When Nb4B2SnTe (space group P-6m2) (+1.2% uniaxial strain along [11-20]) is calculated with HSE06, the DOS within ~0.2 eV of E<sub>F</sub> is 0.325 states/eV per atom, the energy relative to the unstrained structure is 1.528 meV per atom and the σ (uniaxial, tension positive) is 2.429 GPa.
We ran r2SCAN on inverse spinel Mg2SnO4 (space group Imma) and found that its static ε<sub>r</sub> is 8.1. When Mg2SnO4 (alloy, Fd-3m) is measured, the static permittivity is 7.6 (microwave cavity).
When ZrSi2-type hafnium digermanide is calculated with vdW-DF3-opt1, the DOS within ~0.2 eV of E<sub>F</sub> is 0.260 states/eV per atom.
When Zn<sub>2</sub>Cd<sub>3</sub>Te<sub>5</sub> (space group R3m) (+3% axial strain along [11-20] at fixed cross-section) is calculated with HSE06, the theoretical band gap is 1.45 eV. As measured, Zn0.40Cd0.60Te (alloy, F-43m) has a band gap of 1.84 eV (film, 4.5 K, exciton photoluminescence plus binding energy).
We ran r2SCAN on As2O2Te (space group I4/mmm) and found that its DOS within ~0.2 eV of E<sub>F</sub> is 0.131 states/eV per atom.
When K5NaO2Po (space group P4/mmm) is calculated with r2SCAN (remark: doubtful), the harmonic mean of the directional hole effective masses is 2.771 mₑ.
We ran HSE06 on La3Y3InGa2Ge3 (space group C2) and found that its DOS within ~0.4 eV of E<sub>F</sub> is 0.570 states/eV per atom and its formation energy referenced to the Amm2 phases of LaYGaGe and LaYInGe is 5.183 meV per atom.
We ran G0W0+BSE on NbK<sub>2</sub>SbO<sub>6</sub> (space group Fm-3m) and found that its refractive index n at 589 nm with electron-hole interaction is 2.123.
When Co<sub>3</sub>Mg<sub>2</sub>As (space group R-3m) is calculated with PBEsol, the second-order elastic constant C<sub>13</sub> is 85.46 GPa, the second-order elastic constant C<sub>33</sub> is 283.1 GPa, the second-order elastic constant C<sub>44</sub> is 71.30 GPa, the largest local magnetic moment (spin contribution) is 0.717 μ_B, the ν (Hill average) is 0.278 and the polycrystalline P-wave velocity is 6.168 km/s.
We ran r2SCAN on wurtzite BeTe (space group P63mc) and found that its second-order elastic constant C<sub>44</sub> is 35.07 GPa, its highest Γ-point phonon frequency of the simulation cell is 502.1 1/cm, its ν (Hill average) is 0.213, its polycrystalline P-wave velocity is 4.813 km/s, its v<sub>t</sub> (polycrystal) is 2.907 km/s and its elastic-constant Debye temperature T<sub>D</sub> is 337.9 K.
When RhRu (space group Pmmn) (using the RuPt cell parameters) is calculated with HISS, the DOS within ~0.2 eV of E<sub>F</sub> is 0.809 states/eV per atom and the average v<sub>F</sub> is 5.939 10⁵ m/s.
When RuNb<sub>2</sub>Ti<sub>2</sub> (space group R-3m) is calculated with rev-vdW-DF2, the DOS within ~0.4 eV of E<sub>F</sub> is 1.110 states/eV per atom.
When AlIn<sub>2</sub>P<sub>2</sub>As (space group P3m1) (+1% biaxial strain in (0001), no Poisson relaxation) is calculated with RS-DDH, the theoretical direct gap E<sub>g</sub>,dir is 1.450 eV.
When PtRhFeV (space group Pmmm) (+0.5% [001] uniaxial strain) is calculated with r2SCAN (remark: doubtful; without LO-TO splitting), the ω<sub>max</sub>(Γ) is 219 1/cm.
We ran PBEsol on WPtRu (space group P4/nmm) and found that its ρ<sub>c</sub> (phonon-limited, 300 K) is 38.51 μΩ·cm, its electron-phonon coupling parameter is 0.288 and its electron mean free path at 300 K is 9.040 nm.
When Mg<sub>2</sub>NBr (space group R3m) is calculated with PBEsol, the CBM effective mass is 0.18 mₑ.
We ran PBEsol on BiCa<sub>2</sub>SbO<sub>6</sub> (space group R3) and found that its bulk modulus K is 122 GPa.
We ran r2SCAN+SOC on Al<sub>2</sub>AgAu<sub>2</sub>Mg (space group P-3m1) and found that its theoretical band gap is 0.00 eV.
When AlGaB<sub>2</sub>P<sub>4</sub> (space group Pm) is calculated with PBEsol, the harmonic mean of the directional hole effective masses is 0.300 mₑ, the G<sub>H</sub> is 75.54 GPa, the isotropic Young's modulus in the Voigt–Reuss–Hill (VRH) scheme is 184.2 GPa, the ν (Hill average) is 0.219 and the H<sub>V</sub> (empirical estimate) is 11.41 GPa.
When PdCo<sub>2</sub>Ni (space group P4mm) is calculated with r2SCAN, the DOS within ~0.2 eV of E<sub>F</sub> is 0.827 states/eV per atom, the average v<sub>F</sub> is 3.727 10⁵ m/s, the spin polarization P close to the Fermi level is -64.79 %, the G<sub>H</sub> is 91.24 GPa, the isotropic Young's modulus in the Voigt–Reuss–Hill (VRH) scheme is 238.7 GPa and the second-order elastic constant C<sub>11</sub> is 354.9 GPa.
When WSnS2Te2 (space group C2) is calculated with HSE06, the average volume per atom is 41.2 Å³/atom.
We ran r2SCAN+D3(BJ) on Sn<sub>2</sub>HfS<sub>6</sub> (space group R-3) and found that its ΔE<sub>f</sub> is -0.96 eV/atom.
When Ga<sub>2</sub>AuPt<sub>3</sub>Mg<sub>4</sub> (space group C2) is calculated with HSE12s, the average volume per atom is 17.8 Å³/atom.
We ran PBEsol on Ag<sub>3</sub>ScAs<sub>2</sub>O<sub>8</sub> (space group C2/m) (+1% [010] uniaxial strain) and found that its frequency of the lowest Γ-point optical mode (negative values denote imaginary frequencies) is -25.35 1/cm.